Al1 Co1 Sc3 [P6_3/mmc, #194] by MACE-MPA-0 (machine-learned potential) -> atomic volume 19.9 Å^3/atom
As2 Ga1 In1 [P3m1, #156], ε_biax = +0.8% in the (10-10) plane by r2SCAN meta-GGA -> atomic volume 25.9 Å^3/atom
Cu1 Ni4 Sn1 [C2/m, #12] by SevenNet-0 (machine-learned potential) -> atomic volume 12.4 Å^3/atom
tetragonal CaTiO3, under uniaxial strain of +1.5% in the [110] direction by r2SCAN meta-GGA -> atomic volume 11.3 Å^3/atom; vs experiment: unstrained CaTiO3 (I4/mcm): volume 11.76 Å³/atom (298 K, diffraction)